## Cd4Al6O12S (I-43m)
GW (G0W0 from r²SCAN) results
computed widest gap in the density of states around EF: 4.942 eV
computed HOMO-LUMO energy gap ΔEHL: 4.942 eV

## AcCN₂F (#11), Sb-for-C substitution (Sb_{C}), 1 in 6
HSEsol results
computed widest gap in the density of states around EF: 1.543 eV
computed HOMO-LUMO energy gap ΔEHL: 1.543 eV
M_tot per cell: 1 Bohr magnetons
highest spin magnetic moment among all atomic sites: 0.284 Bohr magnetons

## orthorhombic cadmium stannate
GAM results
computed widest gap in the density of states around EF: 0.945 eV
computed HOMO-LUMO energy gap ΔEHL: 0.945 eV

## stannite Cu₂CdSiTe₄ (#121), Rh-for-Cu substitution (Rh_{Cu}), 1 in 8
HSE06 results
remark: doubtful: a hybrid seldom loses a moment, so this one has probably kept a false state from its start
computed widest gap in the density of states around EF: 0.412 eV
computed HOMO-LUMO energy gap ΔEHL: 0.000 eV
M_tot per cell: 0.001 Bohr magnetons
highest spin magnetic moment among all atomic sites: 0.001 Bohr magnetons

## MgHg₂Te₃ (#9), Br-for-Te substitution (Br_{Te}) (site 1 of 3), 1 in 18
HSE06 results
computed widest gap in the density of states around EF: 0.981 eV
computed HOMO-LUMO energy gap ΔEHL: 0.000 eV

## RbFeGaF6 (P312), neutral Rb interstitial, 27-atom cell
BLYP results
computed widest gap in the density of states around EF: 1.632 eV
computed HOMO-LUMO energy gap ΔEHL: 0.000 eV

## NaAu₃HfTe₄ (#215)
HSE06 results
computed widest gap in the density of states around EF: 1.418 eV
computed HOMO-LUMO energy gap ΔEHL: 1.418 eV

## rubidium hexaiodopalladate (#87)
HSE03 results
computed widest gap in the density of states around EF: 0.701 eV
computed HOMO-LUMO energy gap ΔEHL: 0.701 eV

## InN (F-43m), Ni substituting for In, 6.25% Ni
HISS results
computed widest gap in the density of states around EF: 1.413 eV
computed HOMO-LUMO energy gap ΔEHL: 1.413 eV
M_tot per cell: 3 Bohr magnetons
highest spin magnetic moment among all atomic sites: 1.966 Bohr magnetons
experimental value: undoped InN (zincblende, F-43m): band gap 0.61 eV (direct)

## In5Al2N2P5 (Imm2), neutral P-on-N antisite (next to 2 Al and 2 In), 28-atom cell
GW (G0W0 from r²SCAN) results
computed widest gap in the density of states around EF: 0.825 eV
computed HOMO-LUMO energy gap ΔEHL: 0.825 eV

## MgMn2SnO6 (R3), N substituting for O (site 1 of 2), 1 in 24
HSE06 results
remark: doubtful
computed widest gap in the density of states around EF: 0.600 eV

## WMo₃Se₂Te₆ (#8), neutral Mo-on-Te antisite (Mo_{Te}) (site 5 of 6), 24-atom cell
BEEF-vdW results
computed widest gap in the density of states around EF: 0.358 eV
computed HOMO-LUMO energy gap ΔEHL: 0.000 eV

## Ti4Pt4Ge3Si (Cm), neutral Ti vacancy (site 1 of 4), 36-atom cell
r²SCAN+D3(BJ)-ATM results
computed widest gap in the density of states around EF: 0.686 eV
computed HOMO-LUMO energy gap ΔEHL: 0.000 eV

## Mg2Zn4S5Te (P3)
r²SCAN+rVV10 results
computed widest gap in the density of states around EF: 2.863 eV
computed HOMO-LUMO energy gap ΔEHL: 2.863 eV

## Ga₄Al₃P₇ (#119)
AM05 results
computed widest gap in the density of states around EF: 1.565 eV
computed HOMO-LUMO energy gap ΔEHL: 1.565 eV

## Cd2Sn4Zn2O7N (Cm), middle pair
optPBE-vdW results
computed widest gap in the density of states around EF: 0.580 eV
computed HOMO-LUMO energy gap ΔEHL: 0.580 eV

## BiInS₃ (#62), As-for-Bi substitution (As_{Bi}), 1 in 8
HSE06 results
computed widest gap in the density of states around EF: 2.258 eV
computed HOMO-LUMO energy gap ΔEHL: 2.258 eV
experimental value: BiInS3 (Pnma): band gap 1.3 eV (film, 500 nm, optical absorption)

## Au₂BrI, S-for-I substitution (S_{I}) in a sheet, 1 in 9
HISS results
computed widest gap in the density of states around EF: 2.096 eV
M_tot per cell: 1 Bohr magnetons
highest spin magnetic moment among all atomic sites: 0.541 Bohr magnetons

## N₅S₅Cl (#15), I-for-Cl substitution (I_{Cl}), 1 in 4
DD-r²SCANH results
computed widest gap in the density of states around EF: 2.219 eV
computed HOMO-LUMO energy gap ΔEHL: 2.219 eV

## LaYTiO5 (P1)
RS-DDH results
computed widest gap in the density of states around EF: 5.111 eV
computed HOMO-LUMO energy gap ΔEHL: 5.111 eV

## Ge₄Si₃ (#8), neutral Li in an interstitial position (Liᵢ), 42-atom cell
HSE06 results
computed widest gap in the density of states around EF: 0.989 eV
computed HOMO-LUMO energy gap ΔEHL: 0.000 eV

## Li2O (Fm-3m)
HSE06 results
computed widest gap in the density of states around EF: 6.662 eV
computed HOMO-LUMO energy gap ΔEHL: 6.662 eV
experimental value: band gap 8.0 eV (single crystal)

## Cd₆SSe₄Te (#8), neutral Te-on-Se antisite (Te_{Se}) (site 1 of 4), 36-atom cell
HSE06 results
computed widest gap in the density of states around EF: 1.297 eV
computed HOMO-LUMO energy gap ΔEHL: 1.297 eV

## β-arsenic(III) telluride (R-3m, #166), bromine incorporated on the arsenic sublattice, substitution level 1/14
HSE06+D3(BJ) results
computed widest gap in the density of states around EF: 0.264 eV
computed HOMO-LUMO energy gap ΔEHL: 0.264 eV
experimental value: undoped As2Te3 (C2/m): band gap 1.0 eV (298 K)